PET-OMat-S (machine-learned potential) run on 2H-GaSb finished: volume = 30 Å³/atom
DFT (r2SCAN) run on InBNAs in P3m1 finished: volume = 15 Å³/atom
DFT (PBEsol) run on Ruddlesden-Popper TiSr2O4 in I4/mmm, external pressure of 15 GPa finished: volume = 12 Å³/atom; vs lab value: TiSr2O4 (I4/mmm) at ambient pressure: volume 13.58 Å³/atom (diffraction)
r2SCAN+D3(BJ) run on H2O in P42nm, +2.4% uniaxial strain along [001] (remark: doubtful) finished: volume = 6 Å³/atom; vs lab value: unstrained H2O (R-3): volume 8.32 Å³/atom (diffraction)
DFT (PBE) run on PtSnZr2S8 in C2/c finished: volume = 23 Å³/atom
MACE-MPA-0 (machine-learned potential) run on 4H-GeC in P6_3mc finished: volume = 12 Å³/atom
r2SCAN+D3(BJ) run on InGaAs2 in P3m1 finished: volume = 25 Å³/atom
PET-OMAD-S (machine-learned potential) run on GeBi2S2Te2 in I-4m2 finished: volume = 29 Å³/atom
DFT (PBEsol) run on Mn2La2I in P-6m2 finished: volume = 24 Å³/atom
DFT (r2SCAN) run on ordered Cd0.5Hg0.5Te in R3m finished: volume = 35 Å³/atom
DFT (PBE) run on Mg6BSi2 in P-62m finished: volume = 18 Å³/atom
DFT (PBE) run on SnGeSi10 in Cm, -2.4% (010) biaxial strain finished: volume = 21 Å³/atom
rigid-ion Morse (force field) run on wurtzite MgO, +1.5% (0001) biaxial strain finished: volume = 12 Å³/atom; vs lab value: unstrained MgO (Fm-3m): volume 9.34 Å³/atom (296 K, diffraction)
DFT (PBEsol) run on In2Ga2P3As in R3m, +1.5% biaxial strain in the (0001) plane finished: volume = 24 Å³/atom
DFT (PBE) run on Co2Rh in P-6m2, +2% strain applied along the [0001] axis finished: volume = 12 Å³/atom
PET-OMat-S (machine-learned potential) run on RuAsSb in Pmn2_1 finished: volume = 19 Å³/atom
DFT (PBEsol) run on MgCs2H2F2 in I4/mmm, +1.5% strain applied along the [001] axis finished: volume = 19 Å³/atom
DFT (PBEsol) run on Zn8S7Te in P3m1, +2.4% uniaxial strain along [11-20] finished: volume = 20 Å³/atom
SevenNet-0 (machine-learned potential) run on ordered Hf0.5Zr0.5O2 in Cmmm finished: volume = 13 Å³/atom
DFT (PBE) run on ordered Ga0.5Al0.5P in P3m1, +2.4% (11-20) biaxial strain finished: volume = 22 Å³/atom
PET-OMAD-S+D3(BJ) (machine-learned potential) run on Cu3BiS3 in P212121, -3.6% biaxial strain in the (100) plane finished: volume = 16 Å³/atom; vs lab value: unstrained Cu3BiS3 (P212121): volume 19.26 Å³/atom (diffraction)
DFT (r2SCAN) run on WNbTa2C4 in P-6m2, -1% (0001) biaxial strain finished: volume = 11 Å³/atom
PBE+D3(BJ) run on GaAlIn2SSe3 in P3m1 finished: volume = 26 Å³/atom
MACE-MPA-0 (machine-learned potential) run on SnGe2SiO8 in Imm2 finished: volume = 10 Å³/atom
DFT (PBE) run on Sr2ZrSnO6 in C2/m, +1.5% biaxial strain in the (001) plane finished: volume = 14 Å³/atom
SevenNet-0 (machine-learned potential) run on VRuO4 in Cmmm, +1% (001) biaxial strain (remark: doubtful: it relaxed to a cell whose proportions differ from the given one's by over 8%) finished: volume = 11 Å³/atom
PET-OMat-S (machine-learned potential) run on MgCdZnO3 in Cmc21 finished: volume = 14 Å³/atom
DFT (r2SCAN) run on GaInCu2O4 in P-3m1 finished: volume = 12 Å³/atom
DFT (PBE) run on ZrAl2SrO6 in P-3m1 finished: volume = 12 Å³/atom
DFT (PBE) run on GaLiS2 in R-3m finished: volume = 17 Å³/atom; vs lab value: GaLiS2 (Pna21): volume 19.90 Å³/atom (diffraction)
DFT (PBEsol) run on InGa2P3 in P3m1, -0.75% (0001) biaxial strain finished: volume = 22 Å³/atom
DFT (PBE) run on ordered Sn0.1Si0.4Ge0.5 in Cm, +3% strain applied along the [001] axis finished: volume = 24 Å³/atom